Calculated properties

ordered Mo0.75W0.25S2 (space group Pmm2, #25) by DFT (LDA) (remark: doubtful) → electron effective mass 0.68 m_e
orthorhombic Bi2S3 by SCAN → electron effective mass 0.34 m_e [expt.: electron mass = 0.76 m_e (polycrystal, 3.4e+19 carriers per cm³, 295 K)]
Pb3CdSSe3 (space group R3m), +2% biaxial strain in the (0001) plane by DFT-PBE → electron effective mass 0.13 m_e
Pb2ZrTiO6 (space group Pmm2), +2.4% biaxial strain in the (010) plane by AM05+U → electron effective mass 0.33 m_e
anatase HfO2 (space group I4_1/amd, #141) by vdW-DF → electron effective mass 0.64 m_e
ordered Mg2ZrSn0.5Si0.5N4 (space group P1, #1) by DFT-PBE → electron effective mass 0.43 m_e
Sb2STe2, atomically thin sheet, -2.4% biaxial strain in its plane by DFT-r2SCAN (remark: doubtful) → electron effective mass 0.18 m_e
CO2 (space group C2, #5), -4.5% biaxial strain in the (001) plane by DFT-PBEsol (remark: doubtful) → electron effective mass 1.81 m_e
ordered InP0.75As0.25 (space group I-42m, #121) by DFT-PBEsol → electron effective mass 0.03 m_e
Ga5P2As2Sb (space group R3m) by DFT-r2SCAN (remark: doubtful: the gap is so narrow that the bands may be inverted) → electron effective mass 0.12 m_e
Al3AsSb2 (space group I-4m2, #119) by DFT-PBEsol → electron effective mass 0.13 m_e
LaTiTaO6 (space group Pna2_1, #33), -0.75% biaxial strain in the (001) plane by DFT-PBE (remark: doubtful) → electron effective mass 1.96 m_e
AlCdInO4 (space group R3m, #160) by DFT-PBE → electron effective mass 0.21 m_e
HfGe3Si2N8 (space group Pm, #6) by DFT-PBEsol → electron effective mass 0.34 m_e
Na5AgF6 (space group P2/m) by DFT-PBE → electron effective mass 0.70 m_e
ordered Ba0.5Sr0.5Hf0.5Ti0.5O3 (space group Pmmm, #47), +1.5% uniaxial strain along [001] by DFT-PBE (remark: doubtful: the result may have an error that comes from the set-up or the analysis) → electron effective mass 0.68 m_e
ZnAl2P2I2 (space group C2, #5), +2% biaxial strain in the (001) plane by DFT-PBE → electron effective mass 0.45 m_e
double perovskite Ba2YNbO6, -2% biaxial strain in the (111) plane by LAK → electron effective mass 0.73 m_e
Sr2BiNbO6 (space group Pmm2), at 12 GPa by DFT-PBEsol (remark: doubtful: the gap is so narrow that the bands may be inverted) → electron effective mass 1.54 m_e
GeSiO3 (space group Amm2, #38) by DFT-PBE → electron effective mass 0.57 m_e
K4HF3 (space group P4/mmm, #123) by PBE+D3 → electron effective mass 0.67 m_e
MoSSe, atomically thin sheet, -1.5% uniaxial strain in its plane, at right angles to a shortest lattice vector by DFT-PBEsol (remark: doubtful) → electron effective mass 0.69 m_e
ordered Ge1.5Si1.5N4 (space group Cc, #9), +1.5% biaxial strain in the (001) plane, other dimensions held by DFT-PBE → electron effective mass 0.35 m_e
Y3AlO6 (space group R3, #146) by DFT-PBEsol → electron effective mass 0.54 m_e
Pb3Zr2TiO9 (space group Amm2, #38) by DFT-PBEsol (remark: doubtful) → electron effective mass 0.34 m_e
cubic Na3SbS4 by GLLB-SC → electron effective mass 1.02 m_e
ordered GaTe0.25Se0.25S0.5, atomically thin sheet by DFT (LDA) → electron effective mass 0.21 m_e
ordered Cd0.2Zn0.8Se (space group I-4m2, #119), +1.5% shear strain between [110] and [001] by DFT-PBEsol → electron effective mass 0.08 m_e
ordered Zr0.25Ti0.75O2 (space group Immm, #71), +2% biaxial strain in the (001) plane, other dimensions held by DFT-PBEsol → electron effective mass 1.01 m_e
Pb2ZrSnO6 (space group P4mm, #99), -0.75% biaxial strain in the (100) plane by DFT-PBEsol → electron effective mass 0.35 m_e
Cd3ZnTe2Se2 (space group Cmm2) by GLLB-SC → electron effective mass 0.10 m_e
B3NP2 (space group Imm2, #44), +3% biaxial strain in the (100) plane by DFT (LDA) → electron effective mass 0.37 m_e